Calculated properties

Crystal; Space group; Functional; Theoretical band-gap energy [eV]; experiment
La2CuNbO6; P21/c, #14; an optimally tuned hybrid with spin-orbit coupling; 3.28; -
KAg2TaS4; I-42m, #121; hybrid DFT (HSE06); 1.57; -
MgPtP; Pnma; DFT (PBEsol); 0.00; -
Cs2TiI6; Fm-3m, #225; hybrid DFT (HSE06); 1.79; optical gap = 1.02 eV (powder, indirect optical onset)
chalcopyrite CuGaTe2; I-42d; an optimally tuned hybrid with spin-orbit coupling; 1.25; band gap = 1.2 eV
K2PtBr6; P4/mnc, #128; hybrid DFT (HSE06); 2.32; -
RbOH; Pnma, #62; PBE0; 5.73; -
ilmenite NaBiO3; R-3, #148; DD-r²SCANH with spin-orbit coupling; 3.59; band gap = 2.6 eV